[r2SCAN] RuCu4 (R-3m): theoretical density = 9.790 g cm⁻³, ⟨dNN⟩ = 2.532 Å, length of lattice vector a = 2.581 Å, c-axis lattice parameter = 31.33 Å, average distance from the Cu site to its 12 nearest neighbors = 2.565 Å
[PBEsol0+SOC] ordered Ge0.5Si0.5O2 (P21/c): computed smallest direct gap = 5.913 eV
[rVV10] SrOBr (C2/m): wavenumber of the lowest-lying optical phonon at the Brillouin zone centre (negative if imaginary) = 58.35 1/cm
[HSE06] BeCdSn2As4 (I-4): conduction-band effective mass = 0.06 m0
[HSE06] Sn3Pb3C4Ge2 (Cm): formation enthalpy = 0.96 eV per atom
[DD-r2SCANH] K2TiTeO6 (Fm-3m): computed E_gap = 3.49 eV
[r2SCAN] Cu2SiSe2Te (Imm2): cell volume per atom = 22.4 Å³/atom
[rev-vdW-DF2] fluorosulfuryl azide (Cc), pressurized to 1 GPa: computed smallest direct gap = 4.528 eV
[PBEsol] Sr3CaTa2O9 (P-3m1): cell volume per atom = 14.0 Å³/atom
[HSE06] Be5Ti (P6/mmm): incompressibility = 133 GPa
[r2SCAN] α-zinc diphosphide (P43212), -0.75% uniaxial strain parallel to [001]: cell volume per atom = 19.6 Å³/atom; vs lab value: unstrained ZnP2 (P43212): volume = 19.82 Å³/atom (diffraction)
[PBEsol] In5AlAs3Bi3 (P3m1), -1% uniaxial strain parallel to [11-20]: wavenumber of the lowest-lying optical phonon at the Brillouin zone centre (negative if imaginary) = 17.53 1/cm
[HSE06] Ir2AuZn4 (Cmmm): density of states N(E) averaged over approximately EF ± 0.2 eV = 0.232 states/eV per atom
[r2SCAN] In3GaAsPSb2 (Cm) (remark: without LO-TO splitting): highest-frequency Γ mode without LO–TO splitting = 330 1/cm
[HSE06+D3] ZrTiSnSe6 (P3m1), +0.5% uniaxial strain along [0001]: average lateral strain = -0.015 %
[mBEEF] Ba3GeS5 (P-43m): cell volume per atom = 32.4 Å³/atom; vs lab value: Ba3GeS5 (Pnma): volume = 27.49 Å³/atom (296 K, diffraction)
[r2SCAN+D3(BJ)] CaBi2S4 (R-3m): formation enthalpy = -1.05 eV per atom
[r2SCAN] Li2CdSiTe4 (I-42m) (remark: doubtful): conduction-band effective mass = 0.26 m0
[HSE06] ilmenite-type ZnTiO3 (R-3): computed E_gap = 4.86 eV; vs lab value: band gap = 3.1 eV
[WC] manganese carbodiimide (R-3m) (remark: doubtful: it includes the strain energy of another functional's geometry): formation enthalpy = -0.11 eV per atom
[rVV10] Ti2PtS4Se2 (P3m1): C33 = 39.54 GPa, C44 = 13.39 GPa, VRH Poisson's ratio = 0.253
[r2SCAN] In2AlAs3 (P3m1), keeping the In2AlP3 lattice: ⟨dNN⟩ = 2.461 Å, average distance from the As site to its 4 nearest neighbors = 2.496 Å
[HSE06] NaLiAg2HfS4 (P-42m), -2% (001) biaxial strain: computed smallest direct gap = 3.624 eV
[HSE06+D3(BJ)] CuAlCOCl4 (P-1), uniaxial strain ∥ [100]: +1%, transverse dimensions constant (remark: doubtful: the cell may not be fully relaxed): computed E_gap = 5.55 eV
[SevenNet-0 (machine-learned potential)] Nb2NiSi2 (Immm): wavenumber of the lowest-lying optical phonon at the Brillouin zone centre (negative if imaginary) = 76.29 1/cm
[r2SCAN] Li2InGaSe4 (I-4) (remark: without LO-TO splitting): highest-frequency Γ mode without LO–TO splitting = 351 1/cm
[optB88-vdW] Li2AgSbS4 (I-42m): cell volume per atom = 22.5 Å³/atom
[MACE-MPA-0+D3(BJ) (machine-learned potential)] Ga2BP3 (Imm2): formation enthalpy = -0.23 eV per atom
[LDA] WAlO4 (Cmmm), +1% (001) biaxial strain: cell volume per atom = 9.9 Å³/atom; vs lab value: unstrained WAlO4 (C2/m): volume = 9.78 Å³/atom (diffraction)
[PET-MAD-S 1.6 (machine-learned potential)] zinc-blende InSb (F-43m), +1.2% uniaxial strain along [110]: cell volume per atom = 35.1 Å³/atom; vs lab value: unstrained InSb (F-43m): volume = 33.85 Å³/atom (diffraction)
[r2SCAN] Al4Sb3Se (Pmm2), keeping the Sc4Sb3Se lattice (remark: without LO-TO splitting): highest-frequency Γ mode without LO–TO splitting = 249 1/cm
[r2SCAN+D3(BJ)] Cd2Cu (I4/mmm): density of states N(E) averaged over approximately EF ± 0.2 eV = 0.217 states/eV per atom, average vF = 14.67 10⁵ m/s